{"compound": "dhcp La", "space_group": "P63/mmc", "measured": "shear modulus 14.9 GPa (dhcp), Young's modulus 38 GPa (dhcp)", "method": "DFT-r2SCAN", "shear modulus [GPa]": 12, "Young's modulus [GPa]": 31}
{"compound": "ScTi2N3", "space_group": "No. 71", "method": "DFT-r2SCAN", "shear modulus [GPa]": 191, "Young's modulus [GPa]": 463}
{"compound": "Sc6S5", "space_group": "No. 12", "method": "DFT-PBEsol", "shear modulus [GPa]": 52, "Young's modulus [GPa]": 133}
{"compound": "LaPt6Ga4", "space_group": "No. 187", "method": "DFT-r2SCAN", "shear modulus [GPa]": 45, "Young's modulus [GPa]": 125}
{"compound": "Ca2TiWO6", "space_group": "No. 14", "method": "r2SCAN+U", "shear modulus [GPa]": 87, "Young's modulus [GPa]": 226}
{"compound": "Ba2InNbO6", "space_group": "No. 225", "method": "r2SCAN+rVV10", "shear modulus [GPa]": 90, "Young's modulus [GPa]": 228}
{"compound": "FeCo4Al", "space_group": "P3m1", "method": "DFT-r2SCAN", "shear modulus [GPa]": 106, "Young's modulus [GPa]": 268}
{"compound": "TiNbAs", "space_group": "No. 62", "method": "DFT-r2SCAN", "shear modulus [GPa]": 89, "Young's modulus [GPa]": 227}
{"compound": "SrAuO2", "space_group": "No. 12", "method": "DFT-r2SCAN", "shear modulus [GPa]": 35, "Young's modulus [GPa]": 93}
{"compound": "double perovskite Sr2LuRuO6", "method": "DFT-r2SCAN", "shear modulus [GPa]": 79, "Young's modulus [GPa]": 202}
{"compound": "KBiO2", "space_group": "C2/c", "method": "DFT-r2SCAN", "shear modulus [GPa]": 19, "Young's modulus [GPa]": 49}
{"compound": "CdAlSbTe", "space_group": "No. 160", "method": "DFT-r2SCAN", "shear modulus [GPa]": 13, "Young's modulus [GPa]": 35}
{"compound": "Mn2GaGe", "space_group": "P4/mmm", "method": "DFT-r2SCAN", "shear modulus [GPa]": 28, "Young's modulus [GPa]": 76}
{"compound": "Ag3ZrTe4", "space_group": "No. 6", "method": "DFT-r2SCAN", "shear modulus [GPa]": 10, "Young's modulus [GPa]": 27}
{"compound": "LiSCN", "space_group": "No. 62", "method": "DFT-r2SCAN", "shear modulus [GPa]": 13, "Young's modulus [GPa]": 32}
{"compound": "B6O", "space_group": "R-3m", "measured": "shear modulus 204 GPa (isotropic average), Young's modulus 484 GPa (polycrystal, 99% dense, pulse-echo ultrasound)", "method": "DFT-r2SCAN", "shear modulus [GPa]": 220, "Young's modulus [GPa]": 504}